Simulation summary

Calculations on B20 PtAl [P2₁3, #198] with DFT (LDA) yield an average volume per atom of 14.1 Å³/atom.
With DFT-PBEsol, we obtain for trigonal CdZnSSe [P3m1, #156] an average volume per atom of 23.6 Å³/atom.
With DFT-r2SCAN, we obtain for rock-salt NbC (+1.6% isotropic strain within the (001) plane) an average volume per atom of 11.5 Å³/atom. Experiment gives unstrained NbC (Fm-3m) a volume of 11.16 Å³/atom (diffraction).
Calculations on fcc Ag with MEAM (force field) yield an average volume per atom of 16.9 Å³/atom. In experiments on Ag (Fm-3m), the volume is 17.05 Å³/atom (293 K, diffraction).
With DFT-PBEsol, we obtain for AlB2-type VB₂ (under an applied pressure of 5 GPa) an average volume per atom of 7.5 Å³/atom. In experiments on VB2 (P6/mmm) at ambient pressure, the volume is 7.93 Å³/atom (295 K, diffraction).
With AM05, we obtain for cubic cesium potassium phosphide CsK₂P [Fm3̄m, #225] an average volume per atom of 33.6 Å³/atom.
With SCAN, we obtain for KLi3 [Fm-3m] an average volume per atom of 33.1 Å³/atom.
Calculations on AuIn2 [Fm-3m] with WC yield an average volume per atom of 23.3 Å³/atom. When it is measured, the volume is 22.91 Å³/atom (diffraction).
Calculations on RuRh [P-3m1] with DFT (LDA) yield an average volume per atom of 13.2 Å³/atom.
With DFT (LDA), we obtain for tetragonal SnGeSi₄ [I4̄m2, #119] an average volume per atom of 21.9 Å³/atom.
Calculations on rock-salt ScSb (under an applied pressure of 4.5 GPa) with BLYP yield an average volume per atom of 25.2 Å³/atom. In experiments on ScSb (Fm-3m) at ambient pressure, the volume is 24.87 Å³/atom (diffraction).
With DFT-PBE, we obtain for hcp Sc [P63/mmc] (at 6 GPa) an average volume per atom of 22.5 Å³/atom. In the lab, Sc (P63/mmc) at ambient pressure shows a volume of 25.00 Å³/atom (diffraction).
Calculations on tetragonal ordered Ge₀.₅Si₀.₅C [P4̄m2, #115] (+1% isotropic strain within the (100) plane) with PET-OMat-S+D3(BJ) (machine-learned potential) yield an average volume per atom of 11.2 Å³/atom.
With DFT-PBEsol, we obtain for tetragonal nickel boride Ni₂B [I4/mcm, #140] an average volume per atom of 8.5 Å³/atom. As measured, it has a volume of 8.82 Å³/atom (diffraction).
With DFT-PBEsol, we obtain for Be [P63/mmc] (-2.4% uniaxial strain along [0001]) an average volume per atom of 7.7 Å³/atom. In the lab, unstrained Be (P63/mmc) shows a volume of 8.11 Å³/atom (diffraction).
Calculations on wurtzite AlN [P63mc] (+2% biaxial strain in the (0001) plane) with r2SCAN+rVV10 yield an average volume per atom of 10.6 Å³/atom. In the lab, unstrained AlN (P63mc) shows a volume of 10.43 Å³/atom (diffraction).
With DFT-PBEsol, we obtain for HfAlB4 [Pmmm] an average volume per atom of 9.1 Å³/atom.
Calculations on Heusler ZrNi2Ga [Fm-3m] with DFT-PBEsol yield an average volume per atom of 13.7 Å³/atom. Experiment gives it a volume of 14.21 Å³/atom (diffraction).
With DFT-PBEsol, we obtain for trigonal HfSiC₂ [P3m1, #156] (-1.6% isotropic strain within the (0001) plane) an average volume per atom of 12.8 Å³/atom.
With PET-OMat-S (machine-learned potential), we obtain for rhombohedral ordered Sc₀.₅Ga₀.₅N [R3̄m, #166] (under an applied pressure of 8 GPa) an average volume per atom of 10.3 Å³/atom.
Calculations on orthorhombic K₂Li₂TeS [Imma, #74] with DFT (LDA) yield an average volume per atom of 24.0 Å³/atom.
Calculations on Mg2SiGeO6 [R3] with rigid-ion Morse (force field) yield an average volume per atom of 9.6 Å³/atom.
With PET-MAD-S 1.6 (machine-learned potential), we obtain for trigonal calcium magnesium arsenide CaMg₂As₂ [P3̄m1, #164] (+0.75% isotropic strain within the (0001) plane) an average volume per atom of 23.6 Å³/atom. Measurements on unstrained CaMg2As2 (P-3m1) find a volume of 23.26 Å³/atom (diffraction).
With DFT-PBE, we obtain for delta-TiH₂ [Fm3̄m, #225] (under an applied pressure of 1.5 GPa) an average volume per atom of 7.2 Å³/atom. When TiH2 (Fm-3m) at ambient pressure is measured, the volume is 7.42 Å³/atom (diffraction).
With DFT-r2SCAN, we obtain for rhombohedral GaBAsSb [R3m, #160] (+2.4% isotropic strain within the (0001) plane) an average volume per atom of 21.4 Å³/atom.
With EAM (force field), we obtain for D022 TiAl₃ (uniaxial [001] strain of -0.8%) (remark: doubtful: it relaxed to a cell whose proportions differ from the given one's by over 8%) an average volume per atom of 16.6 Å³/atom.
Calculations on zinc-blende ZnS [F-43m] (+1.5% uniaxial strain along [001]) with DFT (LDA) yield an average volume per atom of 18.5 Å³/atom. In the lab, unstrained ZnS (F-43m) shows a volume of 19.78 Å³/atom (diffraction).
With RPBE, we obtain for wurtzite InN [P63mc] an average volume per atom of 16.7 Å³/atom. Experimentally, it has a volume of 15.39 Å³/atom (diffraction).
With DFT-PBEsol, we obtain for rock-salt ScAs an average volume per atom of 19.9 Å³/atom. Experiment gives ScAs (Fm-3m) a volume of 20.39 Å³/atom (diffraction).
Calculations on monoclinic NiCu₂Al intermetallic [P2/m, #10] with DFT-PBE yield an average volume per atom of 12.2 Å³/atom.
With SevenNet-l3i5 (machine-learned potential), we obtain for tetragonal hafnium germanide Hf₂Ge [I4/mcm, #140] (+1.5% isotropic strain within the (001) plane) an average volume per atom of 19.8 Å³/atom.
With MACE-MPA-0 (machine-learned potential), we obtain for tetragonal iridium oxide IrO₂ [P4₂/mnm, #136] (-1.2% isotropic strain within the (001) plane) an average volume per atom of 10.9 Å³/atom. As measured, unstrained IrO2 (P42/mnm) has a volume of 10.68 Å³/atom (diffraction).